compound	space group	system	measured	method	remark	highest zone-center phonon frequency [cm⁻¹]
AlInCu2S4	I-42m, no. 121	-4.5% uniaxial strain along [001], other dimensions held	-	PET-OMAD-S (machine-learned potential)	without LO-TO splitting	471
NbGe2 (niobium digermanide)	I4/mmm, no. 139	-	-	DFT-PBEsol	without LO-TO splitting	220
Ag2Al2STeSe2	C2	-0.5% biaxial strain in the (001) plane	-	DFT-PBEsol	without LO-TO splitting	409
AgCu3Cs4	Pmm2, no. 25	-1% biaxial strain in the (001) plane	-	DFT-r2SCAN	without LO-TO splitting	219
AgFrF5	C2/m, no. 12	-	-	DFT-PBEsol	without LO-TO splitting	595
TaMoRhPt	Pmmm	-	-	DFT-HSE06	without LO-TO splitting	226
TaMoCo4	F-43m	-	-	SevenNet-l3i5 (machine-learned potential)	without LO-TO splitting	359
HgCaO2	P63/mmc, no. 194	-	-	vdW-DF2	without LO-TO splitting	651
vacancy-ordered double perovskite cesium hexabromozirconate	Fm-3m, no. 225	-	-	DFT-r2SCAN	without LO-TO splitting	224
Ga3In2BP6	Pmm2, no. 25	on the lattice of In2Ga3BAs6	-	DFT-PBEsol	without LO-TO splitting	554
Ta3Nb	P42/mmc, no. 131	-	-	DFT-PBEsol	without LO-TO splitting	251
Ca3Cd2Cu2As4	P-3m1	-1.5% biaxial strain in the (11-20) plane	-	PET-MAD-S 1.6+D3(BJ) (machine-learned potential)	without LO-TO splitting	242
wurtzite indium(III) phosphide	P63mc, no. 186	+1.5% uniaxial strain along [1-100]	unstrained InP (zinc blende (B3), F-43m): highest zone-centre phonon = 306.9 cm⁻¹ (confocal micro-Raman)	PET-MAD-S 1.6 (machine-learned potential)	without LO-TO splitting	319
HfZrZn	P63/mmc	-	-	DFT-PBEsol	without LO-TO splitting	185
PtTi3	Pm-3n, no. 223	+1.5% shear strain between [001] and [110]	-	DFT-HSE06	without LO-TO splitting	308
AlAuSSe	Pm, no. 6	on the lattice of InAlSSe	-	r2SCAN+D3(BJ)	doubtful: a control may not isolate what it is meant to, or may not be quite as described; without LO-TO splitting	421
TaZr3C2N2	R-3m, no. 166	-	-	DFT-HSE06	without LO-TO splitting	667
HgBaAsH	P4/nmm, no. 129	-1.5% biaxial strain in the (001) plane	-	HSE03	without LO-TO splitting	774
Ni5SbTe2	I4/mmm, no. 139	at 4 GPa	-	rVV10	without LO-TO splitting	255
TaZrC	R3m, no. 160	-	-	DFT-PBEsol	without LO-TO splitting	646
MnSiO3 (manganese(II) metasilicate)	R-3, no. 148	+1.6% biaxial strain in the (0001) plane, other dimensions held	-	HISS	without LO-TO splitting	809
Ca5TeSe4	Immm, no. 71	at 1.5 GPa	-	DFT-PBEsol	without LO-TO splitting	250
Pb3ZrSr4O12	P-1, no. 2	-	-	DFT-PBEsol	without LO-TO splitting	673
SnCaAu2Se2Te2	C2, no. 5	-	-	DFT-PBEsol	without LO-TO splitting	222